Crystal; Symmetry; Case; Theory; Result; measured
Fe2 O5 Sr2; P4/mmm, No. 123; -; rVV10; net moment 0.78 μB per atom; -
In2 Se4 Zn1; Aem2, No. 39; +1.2% biaxial strain in the (001) plane; PET-MAD-S 1.6 (machine-learned potential); "energy relative to the unstrained cell 1.180 meV/atom; mean in-plane stress, positive in tension 0.570 GPa"; -
PbCdH4; P4/mmm; at 2 GPa; DFT-PBE; calculated band gap 0.00 eV; -
C1 Ge1 Pb1 Sn1; Pmm2, No. 25; -; DFT-PBEsol; "density of states within about 0.2 eV of the Fermi level 0.331 states/eV per atom; mean Fermi velocity 6.522 10⁵ m/s"; -
Hf1 Nb1 P1; Pnma, No. 62; -; DFT-PBE; volume 17.2 Å³ per atom; -
ordered Cd0.5Zn0.5Te; P3m1, No. 156; +1.5% biaxial strain in the (0001) plane; DFT-PBEsol; lowest optical phonon at the zone centre (negative if imaginary) 33.22 cm⁻¹; -
pre-perovskite PbTiO3; -; -; DFT-PBE; "lattice constant a 12.70 Å; lattice constant c 3.794 Å; density 6.584 g/cm³; mean distance to the nearest neighbour 1.928 Å"; "a = 12.385, c = 3.82 Å (293 K, synchrotron powder diffraction); PbTiO3 (P4mm): density 7.78 g/cm³ (ceramic)"
Cd2 Mg1 Se4 Zn1; Amm2, No. 38; -3.6% uniaxial strain along [100]; DFT-PBEsol; "energy relative to the unstrained cell 5.750 meV/atom; uniaxial stress, positive in tension -1.896 GPa"; -